Mg4VN4 (P-43m) was studied in GGA-PBEsol, where its compression modulus equals 133 GPa.
Zr₃NbTi₄Si₈ (Pmm2) (biaxially strained by +1.6% in the (001) plane, cell otherwise fixed) was studied in GGA-PBE, where its theoretical bandgap equals 0.00 eV.
Within PBE+D3(BJ), TlAuNBi (R3m) (P = 3 GPa) is found to have a DOS at E_F of 0.656 states/eV per atom and a mean Fermi velocity ⟨v_F⟩ of 6.703 10⁵ m/s.
BaS₂ (Cmmm) was studied in PBE0, where its theoretical bandgap equals 2.65 eV. Measurements on BaS2 (C2/c) find a band gap of 2.72 eV (nanostructure, diffuse reflectance).